First-principles data

At the hybrid DFT (HSE06) level, MgHgTe2 (space group Pmn21) (+0.75% uniaxial strain along [010]) shows a lattice constant a of 4.618 Å, a lattice constant b of 9.248 Å, a lattice constant c of 6.481 Å, a density of 5.760 g/cm³, a mean distance to the nearest neighbour of 2.810 Å and a shortest distance from Hg to its first shell of neighbours of 2.840 Å.

According to DFT (r2SCAN), orthorhombic Ge1 Pt1 Zr1 (space group Pnma, no. 62) has a lattice constant a of 6.694 Å, a lattice constant b of 3.988 Å, a lattice constant c of 7.698 Å, a density of 11.60 g/cm³, a mean distance to the nearest neighbour of 2.617 Å and a shortest distance from Ge to its first shell of neighbours of 2.533 Å. Experiment gives it a = 6.658, b = 3.975, c = 7.665 Å (295 K, diffraction, on the paper's own axes).

At the hybrid DFT (HSE06) level, tetragonal Rb2 Sn1 Te4 Zn1 (space group I-42m, no. 121) (uniaxial strain ε = -0.5% along [001]) shows a lattice constant a of 8.960 Å, a lattice constant c of 7.222 Å, a density of 4.957 g/cm³, a mean distance to the nearest neighbour of 2.952 Å, a shortest distance from Sn to its first shell of neighbours of 2.762 Å and a longest distance from Sn to its first shell of neighbours of 2.762 Å.

At the hybrid DFT (HSE06) level, wurtzite GaP (space group P63mc) shows a lattice constant a of 3.848 Å, a lattice constant c of 6.340 Å, a density of 4.113 g/cm³, a mean distance to the nearest neighbour of 2.361 Å, a shortest distance from Ga to its first shell of neighbours of 2.361 Å and a longest distance from Ga to its first shell of neighbours of 2.372 Å. Experimentally, GaP (P63mc) has a = 3.839, c = 6.34 Å (nanostructure, powder X-ray diffraction). Experimentally, GaP (cubic, F-43m) has a density of 4.138 g/cm³ (300 K).

According to DFT (r2SCAN), MgGa6Al (space group P4/mmm) (at 5 GPa) (remark: doubtful: the k-mesh, or the interpolation on it, may be too coarse) has a lattice constant a of 3.943 Å, a lattice constant c of 8.383 Å, a mean distance to the nearest neighbour of 2.788 Å, a shortest distance from Mg to its first shell of neighbours of 2.788 Å and a longest distance from Mg to its first shell of neighbours of 2.894 Å.

According to DFT (r2SCAN), rhombohedral nickel monoaluminide (space group R-3m, no. 166) has a lattice constant a of 2.696 Å, a lattice constant c of 11.62 Å, a density of 5.836 g/cm³, a mean distance to the nearest neighbour of 2.484 Å and a shortest distance from Ni to another atom of 2.484 Å. Experiment gives NiAl (Pm-3m) a density of 5.86 g/cm³.

At the r2SCAN+D3(BJ) level, monoclinic Se2 Te1 Ti1 (space group Pm, no. 6) shows a lattice constant a of 5.495 Å, a lattice constant b of 3.569 Å, a lattice constant c of 9.537 Å, a density of 5.989 g/cm³, a mean distance to the nearest neighbour of 2.573 Å and a β of the conventional cell of 98.73 °.

According to DFT (r2SCAN), monoclinic Co3 Ge2 Ni3 Si4 (space group Pm, no. 6) has a lattice constant a of 5.640 Å, a lattice constant b of 3.225 Å, a lattice constant c of 7.732 Å, a density of 7.233 g/cm³, a mean distance to the nearest neighbour of 2.313 Å and a β of the conventional cell of 94.80 °.

According to DFT (r2SCAN), Cr2W5 (space group C2/m) has a lattice constant a of 9.747 Å, a lattice constant b of 3.093 Å, a lattice constant c of 6.915 Å, a density of 16.48 g/cm³, a mean distance to the nearest neighbour of 2.648 Å and a β of the conventional cell of 98.38 °.

At the DFT (r2SCAN) level, hexagonal ordered Ta0.5Nb0.5Pd3 (space group P-6m2, no. 187) shows a lattice constant a of 5.507 Å, a lattice constant c of 4.648 Å, a density of 12.41 g/cm³, a mean distance to the nearest neighbour of 2.736 Å, a shortest distance from Pd to its first shell of neighbours of 2.729 Å and a longest distance from Pd to its first shell of neighbours of 2.823 Å.

According to DFT (r2SCAN), rhombohedral Mo1 Ta2 W4 (space group R-3m, no. 166) (uniaxial strain ε = +1.2% along [0001]) has a lattice constant a of 4.494 Å, a lattice constant c of 19.79 Å, a density of 17.17 g/cm³, a mean distance to the nearest neighbour of 2.736 Å, a shortest distance from Mo to its first shell of neighbours of 2.756 Å and a longest distance from Mo to its first shell of neighbours of 2.796 Å.

According to HSE06+D3, monoclinic C6H6BFO2 (space group P2_1/c, no. 14) ((010) biaxial strain, ε = +1%) has a lattice constant a of 5.676 Å, a lattice constant b of 4.945 Å, a lattice constant c of 22.27 Å, a density of 1.487 g/cm³, a mean distance to the nearest neighbour of 1.128 Å and a shortest distance from F to its first shell of neighbours of 1.356 Å.

At the DFT (PBEsol) level, orthorhombic Co3 Cr2 Ir3 (space group Fmmm, no. 69) (uniaxial strain ε = +1.5% along [100]) (remark: doubtful) shows a lattice constant a of 7.248 Å, a lattice constant b of 7.288 Å, a lattice constant c of 7.315 Å, a density of 14.74 g/cm³, a mean distance to the nearest neighbour of 2.570 Å and a shortest distance from Cr to its first shell of neighbours of 2.570 Å.

According to DFT (r2SCAN), rhombohedral C1 Ge6 Si3 (space group R3m, no. 160) has a lattice constant a of 3.827 Å, a lattice constant c of 46.88 Å, a density of 4.459 g/cm³ and a mean distance to the nearest neighbour of 2.282 Å.

At the DFT (PBEsol) level, monoclinic Ag1 Au3 Pd4 V4 (space group C2, no. 5) ((001) biaxial strain, ε = -1%) shows a lattice constant a of 9.033 Å, a lattice constant b of 8.158 Å, a lattice constant c of 4.782 Å, a density of 12.69 g/cm³, a mean distance to the nearest neighbour of 2.681 Å and a shortest distance from V to its first shell of neighbours of 2.690 Å.

According to DFT (PBEsol), tetragonal Ba2 Ge1 Hf1 O6 (space group P4/mmm, no. 123) has a lattice constant a of 4.081 Å, a lattice constant c of 7.906 Å, a density of 7.842 g/cm³, a mean distance to the nearest neighbour of 2.132 Å, a shortest distance from O to its first shell of neighbours of 1.855 Å and a longest distance from O to its first shell of neighbours of 2.040 Å.

At the DFT (r2SCAN) level, trigonal C3 Si2 V1 (space group P3m1, no. 156) (at p = 6 GPa) shows a lattice constant a of 3.072 Å, a lattice constant c of 15.28 Å, a density of 3.805 g/cm³, a mean distance to the nearest neighbour of 1.880 Å and a mean distance from the V site to its 4 nearest neighbours of 1.924 Å.

According to hybrid DFT (HSE06), tetragonal ordered Ba1.5Ca0.5Ag2SeTeF2 (space group I4mm, no. 107) has a lattice constant a of 6.204 Å, a lattice constant c of 19.14 Å, a density of 6.187 g/cm³, a mean distance to the nearest neighbour of 2.635 Å, a shortest distance from Ag to its first shell of neighbours of 2.773 Å and a longest distance from Ag to its first shell of neighbours of 3.148 Å.

At the DFT (r2SCAN) level, tetragonal ordered PbSe0.5S0.5 (space group P4/mmm, no. 123) ((001) biaxial strain, ε = +1.5%) shows a lattice constant a of 4.366 Å, a lattice constant c of 6.056 Å, a density of 7.559 g/cm³, a mean distance to the nearest neighbour of 3.028 Å, a shortest distance from S to its first shell of neighbours of 3.028 Å and a longest distance from S to its first shell of neighbours of 3.087 Å.

According to DFT (r2SCAN), monoclinic Cu1 Zr1 (space group Cm, no. 8) (uniaxial strain ε = -4.5% along [001]) has a lattice constant a of 6.659 Å, a lattice constant b of 8.361 Å, a lattice constant c of 5.037 Å, a density of 7.457 g/cm³, a mean distance to the nearest neighbour of 2.620 Å and a shortest distance from Zr to its first shell of neighbours of 2.590 Å. When unstrained Cu1 Zr1 (amorphous, metallic glass) is measured, the density is 7.33 g/cm³.

According to DFT (PBEsol), trigonal ordered Cd0.5Hg0.5S0.25Se0.75 (space group P3m1, no. 156) has a lattice constant a of 4.283 Å, a lattice constant c of 13.97 Å, a density of 6.693 g/cm³ and a mean distance to the nearest neighbour of 2.604 Å.

According to r2SCAN+D3(BJ), monoclinic ordered Sb2Se1.25S0.25Te1.5 (space group Cm, no. 8) (uniaxial strain ε = +1.5% along [100]) has a lattice constant a of 40.40 Å, a lattice constant b of 4.128 Å, a lattice constant c of 7.163 Å, a density of 6.035 g/cm³, a mean distance to the nearest neighbour of 2.860 Å and a shortest distance from Se to its first shell of neighbours of 2.748 Å.

According to DFT (r2SCAN), hexagonal Cu1 Ni1 Pd1 Si3 Y3 (space group P-6, no. 174) ((0001) biaxial strain, ε = +2.4%) has a lattice constant a of 7.103 Å, a lattice constant c of 3.735 Å, a density of 5.897 g/cm³, a mean distance to the nearest neighbour of 2.672 Å, a shortest distance from Pd to its first shell of neighbours of 2.827 Å and a longest distance from Pd to its first shell of neighbours of 2.867 Å.

According to DFT (r2SCAN), Hf2ZrO (space group Cc) (+1% biaxial strain in the (001) plane) has a lattice constant a of 9.781 Å, a lattice constant b of 5.667 Å, a lattice constant c of 6.055 Å, a density of 10.92 g/cm³, a mean distance to the nearest neighbour of 2.255 Å and a shortest distance from O to its first shell of neighbours of 2.243 Å.